Simulation summary

Crystal & Space group & Functional & Volume [Å³/atom] & lab value \\
\hline
Zn$_{3}$BeS$_{4}$ & R3m, No. 160 & r²SCAN & 18.3 & - \\
ordered AgIn$_{0.5}$Ga$_{0.5}$Te$_{2}$ & I-4, No. 82 & r²SCAN+rVV10 & 31.8 & - \\
TaF3 & Pm-3m & DFT-LDA & 16.5 & - \\
FeCo$_{9}$ & P4/m, No. 83 & r²SCAN & 10.9 & - \\
InTeI & Pmmn, No. 59 & optB86b-vdW & 39.3 & InTeI (P21/c): volume 38.96 Å³/atom (diffraction) \\
Ga$_{3}$W$_{2}$Se$_{7}$ & P-6, No. 174 & HSE06+D3 & 22.1 & - \\
ZnCoSe2 & P-4m2 & r²SCAN & 22.0 & - \\
In$_{5}$S$_{5}$Br & Pmn2$_{1}$, No. 31 & r²SCAN+rVV10 & 24.2 & volume 23.90 Å³/atom (diffraction) \\